- Cr5Mn (Cmmm, #65): r²SCAN (remark: doubtful) magnetic moment per atom 0.15 Bohr magnetons per atom
- Hf2SnS3Se3 (R3, #146): LDA bulk elastic modulus 41 GPa
- InAl3P3Sb (P3m1, #156): LDA directionally averaged hole effective mass (harmonic mean) 0.270 m_0, GH 36.36 GPa, polycrystalline Young's modulus (Hill) 93.64 GPa, stiffness matrix element C11 126.2 GPa, stiffness matrix element C12 50.71 GPa
- In3Al2N3As2 (R3m, #160): BLYP atomic volume 19.4 A^3/atom
- ScSi (Pnma): r²SCAN+rVV10 electronic DOS in a window of about ±0.2 eV centered on the Fermi energy 0.455 states/eV per atom
- LaMn2Al2C (P4/mmm, #123): r²SCAN (remark: doubtful: the run may have ended in a false, metastable or unconverged electronic or spin state) electronic DOS in a window of about ±0.4 eV centered on the Fermi energy 0.505 states/eV per atom, spin polarisation of the electronic states near the Fermi level -3.83 %, highest spin magnetic moment among all atomic sites 1.590 μB
- SrCu2Al (P63/mmc): HSE formation enthalpy -0.24 eV per atom
- MnReIr10 (C2/m, #12): r²SCAN atomic volume 14.1 A^3/atom
- BaSiS3 (C2/m, #12): MGGAC directionally averaged hole effective mass (harmonic mean) 1.494 m_0
- CsC (Immm, #71): HSE theoretical min. direct gap 4.154 eV
- Li2AgBiCl6 (R3): GGA-PBEsol directionally averaged hole effective mass (harmonic mean) 2.311 m_0, GH 9.25 GPa, polycrystalline Young's modulus (Hill) 24.97 GPa, stiffness matrix element C11 43.83 GPa, stiffness matrix element C12 23.99 GPa
- HfNbMo2 (Fm-3m, #225): LDA electronic DOS in a window of about ±0.2 eV centered on the Fermi energy 1.044 states/eV per atom, mean Fermi velocity ⟨vF⟩ 5.647 10⁵ m/s
- NiAs-type ScTe (P63/mmc), +2% uniaxial strain along [1-100]: GGA-PBEsol wavenumber of the lowest-lying optical phonon at the Brillouin zone centre (negative if imaginary) 119.4 cm-1
- SnPbZn2SeTe3 (Pm, #6): r²SCAN formation enthalpy -0.44 eV per atom
- Sr2IrAuC (P4/mmm): r²SCAN+SOC formation enthalpy -0.48 eV per atom
- ScCo3B (Pm-3m, #221): BEEF-vdW stiffness matrix element C44 74.44 GPa, highest spin magnetic moment among all atomic sites 0.440 μB, ν_VRH 0.267, polycrystalline longitudinal sound velocity 6.839 km s⁻¹, transverse elastic wave velocity in the polycrystal 3.859 km s⁻¹, Debye temperature from elastic constants 565.3 K
- Ca2InGaN2 (P4mm, #99), under 6 GPa: AM05 electronic DOS in a window of about ±0.2 eV centered on the Fermi energy 0.136 states/eV per atom
- In4GaAsSb4 (R3m, #160): PET-MAD-S 1.6 (machine-learned potential) (remark: without LO-TO splitting) maximum zone-center phonon frequency (no LO-TO splitting) 211 cm-1
- Ag3SO4F (P-43m, #215), uniaxial strain ε = -2% along [110]: HSE theoretical min. direct gap 3.742 eV, strain energy 0.389 meV atom⁻¹, uniaxial normal stress (compression negative) -0.442 GPa
- TaRuAl (I4mm, #107), in the unit cell of MoRuAl: MS2 theoretical band gap 0.00 eV
- Al3AsSb2 (Imm2), at 3 GPa: MGGAC theoretical band gap 1.72 eV
- CdTe (P4_2/mnm, #136): r²SCAN density 5.368 g/cm3, mean nearest-neighbour distance 2.816 Å, cell length a 7.975 Å, cell parameter along the c axis 4.669 Å, average distance from the Te site to its 4 nearest neighbors 2.846 Å; vs experiment: CdTe (F-43m): density = 5.849 g/cm³
- Sc4GaN5 (Immm, #71): LDA atomic volume 10.6 A^3/atom
- NaLi3Be2Te3S (Cm): PET-MAD-S 1.6 (machine-learned potential) atomic volume 21.3 A^3/atom
- LaIr3Ge2 (P6/mmm, #191): HSE electronic DOS in a window of about ±0.2 eV centered on the Fermi energy 0.221 states/eV per atom
- BaPBiO6 (P312, #149): PET-MAD-S 1.6+D3(BJ) (machine-learned potential) wavenumber of the lowest-lying optical phonon at the Brillouin zone centre (negative if imaginary) 96.17 cm-1
- Ba2Cu3AgO4 (C2/m, #12), uniaxial strain ε = -1% along [010]: DD-RSH-CAM+SOC theoretical band gap 3.71 eV
- Pd4CuGaAs (P4/mmm): LDA (remark: doubtful) electronic DOS in a window of about ±0.2 eV centered on the Fermi energy 0.492 states/eV per atom
- W4Ti2C3Si3 (P3m1, #156): LDA electronic DOS in a window of about ±0.4 eV centered on the Fermi energy 0.494 states/eV per atom
- Y4CSeS2 (P2/m, #10): GGA-PBEsol ρ(300 K) 29.3 μΩ cm
- Cs2NaRhF6 (Fm-3m, #225), ε_biax = +4.5% in the (001) plane, all other strains zero: GGA-PBEsol strain energy 15.87 meV atom⁻¹, mean in-plane stress (negative in compression) 2.958 GPa
- hexagonal La2O3 (P-3m1), +0.75% uniaxial strain along [1-100]: GGA-PBEsol (remark: without LO-TO splitting) maximum zone-center phonon frequency (no LO-TO splitting) 438 cm-1; vs experiment: unstrained La2O3 (P-3m1): highest zone-centre phonon = 408 cm⁻¹ (single crystal, Raman spectroscopy)